Simulation summary

When rhombohedral BiGaO3 (R-3) is calculated with r2SCAN+rVV10, the occupation n_6s per Bi atom is 1.6, the occupied Bi 6s band center relative to the valence band maximum is -8.21 eV, the occupation n_6p per Bi atom is 1.5, the occupied Bi 6p band center relative to the valence band maximum is -2.97 eV, the occupation n_4s per Ga atom is 0.5 and the occupied Ga 4s band center relative to the valence band maximum is -5.47 eV. We ran r2SCAN meta-GGA on UIr3B2 (P6/mmm) and found that its free-carrier plasma energy without interband screening is 3.85 eV, its lowest bulk plasmon energy is 17.54 eV, its opaque-surface solar absorptance α_sol is 40 %, its T_lum (film thickness 10 nm) is 20 % and its average interband ε₂ between 800 and 2500 nm is 44. We ran r2SCAN+rVV10 on triclinic C6H10 (P-1) and found that its average volume per atom is 7.5 Å3/atom. Measurements on it find a volume of 7.89 Å³/atom (2 K, diffraction). We ran r2SCAN+rVV10 shifted to the HSE06 gap on monoclinic C12H28Cd3N30O2 (C2) and found that its static refractive index n(0) is 1.74, its optical permittivity ε_opt is 3.04, its n(589 nm) is 1.77, its double refraction at long wavelengths is 0.132, its Δn at 589 nm is 0.139 and its Abbe value is 38. We ran r2SCAN+rVV10 on triclinic C12H23BrO3 (P-1) and found that its electron effective mass along [100] is 0.72 m_e. When Hf6ON2 (P-31m) is calculated with r2SCAN meta-GGA, the Hf 5d projected DOS at the Fermi level (states/eV per Hf atom) is 0.80, the O 2p projected DOS at the Fermi level (states/eV per O atom) is 0.065 and the N 2p projected DOS at the Fermi level (states/eV per N atom) is 0.18. When CsMnInI4 (P21/m) is calculated with r2SCAN+U+rVV10, the magnitude of ms(Mn) with SOC is 4.48 Bohr magnetons. We ran HSE06 hybrid DFT on Rb4Ag3F10 (I4/mmm) and found that its theoretical E_gap is 0.00 eV.